1. Be₂RbPS (Amm2): DFT-r2SCAN volume per atom 20 Å^3/atom
2. sodium lanthanum tungstate (NaLaW₂O₈) (I-4): DFT-r2SCAN volume per atom 14 Å^3/atom
3. iron diarsenide (FeAs₂) (Pnnm): r²SCAN+rVV10 volume per atom 15 Å^3/atom; vs lab value: volume 15.19 Å³/atom (diffraction)
4. Mn₅Sb₂O₁₂ (I4₁/acd): DFT-r2SCAN volume per atom 11 Å^3/atom
5. BaLaLuO₄ (barium lanthanum lutetium oxide) (Pnma): HSEsol volume per atom 16 Å^3/atom
6. DyPd₂Sb (dysprosium palladium antimonide) (Fm-3m): DFT-PBE volume per atom 20 Å^3/atom
7. strontium yttrium tantalate (Sr₂YTaO₆) (C2/m), spin polarization neglected: DFT-r2SCAN volume per atom 14 Å^3/atom; vs lab value: Sr2YTaO6 (P21/c): volume 14.04 Å³/atom (293 K, diffraction)
8. RuCs₂O₂Cl₄ (I4/mmm): DFT-PBE volume per atom 32 Å^3/atom
9. RbLiPt intermetallic (P4/nmm): DFT-r2SCAN volume per atom 25 Å^3/atom
10. CsIr₂SnSb (cesium iridium tin antimonide) (I4mm): DFT-r2SCAN volume per atom 29 Å^3/atom
11. ThNiSn intermetallic (Pnma), spin polarization neglected: DFT-r2SCAN volume per atom 22 Å^3/atom; vs lab value: ThNiSn (F-43m): volume 23.35 Å³/atom (diffraction)
12. Ba₂Ni₅As₇ (barium nickel arsenide) (P-4m2): DFT-r2SCAN volume per atom 20 Å^3/atom
13. Ni2FeAl (Fm-3m): DFT-PBEsol volume per atom 11 Å^3/atom
14. Na2LuBiS4 (I-4m2): r²SCAN+rVV10 volume per atom 22 Å^3/atom
15. NaSnP (sodium tin phosphide) (P6₃mc): DFT-r2SCAN volume per atom 26 Å^3/atom
16. ThRuGa (P-62m): DFT-r2SCAN volume per atom 20 Å^3/atom
17. VCrH (vanadium chromium hydride) (P4/nmm): DFT-PBE volume per atom 9 Å^3/atom
18. palladium dioxide (PdO₂) (Pnnm): DFT-PBE volume per atom 11 Å^3/atom
19. FeSnS₃ (iron tin sulfide) (Cc): DFT-r2SCAN volume per atom 20 Å^3/atom
20. SrSb (strontium antimonide) (R-3m): DFT-r2SCAN volume per atom 37 Å^3/atom
21. thorium nitride fluoride (ThNF) (P4/nmm): DFT-HSE06 volume per atom 16 Å^3/atom
22. PbFeF5 (C2/c): r²SCAN+U volume per atom 16 Å^3/atom
23. Ir₃Ge₇ (iridium germanide) (Im-3m), spin polarization neglected: DFT-r2SCAN volume per atom 16 Å^3/atom
24. TlSbO3 (I213): r²SCAN+rVV10 volume per atom 16 Å^3/atom; vs lab value: TlSbO3 (P6322): volume 17.40 Å³/atom (diffraction)
25. CsAuHg intermetallic (Cmcm): DFT-r2SCAN volume per atom 38 Å^3/atom
26. LaLu2Pt2 (Pnma): DFT-PBEsol volume per atom 24 Å^3/atom
27. KLi₂P (potassium lithium phosphide) (Pmmn): DFT-PBE volume per atom 22 Å^3/atom
28. Na₃MoF₆ (sodium molybdenum fluoride) (Fm-3m): r²SCAN+U volume per atom 15 Å^3/atom
29. Li₃Ni₂Si₂ (lithium nickel silicide) (R-3m): DFT-r2SCAN volume per atom 12 Å^3/atom
30. CaNi₂P₂ (calcium nickel phosphide) (I4/mmm): DFT-r2SCAN volume per atom 14 Å^3/atom
31. BaMgTe₂ (barium magnesium telluride) (P2/m): HSEsol volume per atom 38 Å^3/atom
32. double perovskite TaLuCa₂O₆: r²SCANh volume per atom 13 Å^3/atom